DFT results

* Be5B7 [No. 215]: DFT (PBE) volume 7 Å³/atom
* HfMoO4(TeO3) [No. 146]: DFT (r2SCAN) volume 19 Å³/atom
* SmYN2 [No. 166]: r²SCAN+rVV10 volume 15 Å³/atom
* titanium trichloride (TiCl3) [No. 12]: r²SCAN+rVV10 volume 24 Å³/atom [experiment: volume 23.39 Å³/atom (diffraction)]
* Lu3O4Cl [No. 123]: hybrid DFT (HSE06) volume 16 Å³/atom
* CoSbS [P3m1]: DFT (r2SCAN) volume 20 Å³/atom [experiment: CoSbS (Pmn21): volume 17.15 Å³/atom (diffraction)]
* MnGe3O7 [No. 148]: r²SCAN+U+rVV10 volume 11 Å³/atom
* Li3Nd2LuSe2S4 [No. 164]: DFT (r2SCAN) volume 22 Å³/atom
* Ba2CoTaO6 [No. 12]: r²SCAN+U volume 14 Å³/atom
* UO2(OH)2·H2O [No. 15]: r²SCAN+rVV10 volume 11 Å³/atom
* UAlB4 [Cmmm]: DFT (r2SCAN) volume 10 Å³/atom
* LaCoNi4 [No. 191]: DFT (r2SCAN) volume 14 Å³/atom
* Rb2Mn3S4 [No. 69]: DFT (r2SCAN) volume 26 Å³/atom
* iron(III) fluoride (FeF3) [No. 136]: r²SCAN+U volume 13 Å³/atom [experiment: FeF3 (R-3c): volume 12.98 Å³/atom (diffraction)]
* thorium selenite (Th(SeO3)2) [No. 58]: DFT (r2SCAN) volume 21 Å³/atom
* Li3Lu4Pt4Si4 [No. 215]: DFT (r2SCAN) volume 17 Å³/atom
* LaScAs [No. 139]: r²SCAN+rVV10 volume 25 Å³/atom
* cubic potassium hexabromopalladate(IV): DFT (PBE) volume 32 Å³/atom
* ZrNb3O6 [R-3]: DFT (r2SCAN) volume 14 Å³/atom
* TlHg5Br11 [No. 12]: r²SCAN+rVV10 volume 31 Å³/atom
* KFeCr2O8 [No. 12]: DFT (r2SCAN) volume 15 Å³/atom
* Ba2PbTeO6 [No. 148]: hybrid DFT (HSE06) volume 16 Å³/atom
* VPSO7 [No. 4]: r²SCAN+rVV10 volume 13 Å³/atom
* lutetium oxyfluoride (LuOF) [No. 29]: DFT (r2SCAN) volume 13 Å³/atom
* Rb2BaI4 [I-42d]: r²SCAN+rVV10 volume 43 Å³/atom
* vanadium(III) chloride (VCl3) [No. 193]: r²SCAN+U+rVV10 volume 24 Å³/atom [experiment: VCl3 (R-3): volume 22.62 Å³/atom (diffraction)]
* TlGeCl3 [No. 173]: DFT (r2SCAN) volume 31 Å³/atom
* Co2O(PO4) [No. 15]: PBE0 volume 11 Å³/atom
* Li3ZnAlS4 [No. 4]: r²SCANh volume 19 Å³/atom
* Li2AlCrS4 [R-3m]: DFT (PBE) volume 16 Å³/atom
* CsBaCl3 [No. 74]: DFT (PBE) volume 41 Å³/atom
* CsMnTe2 [No. 122]: DFT (PBE) volume 40 Å³/atom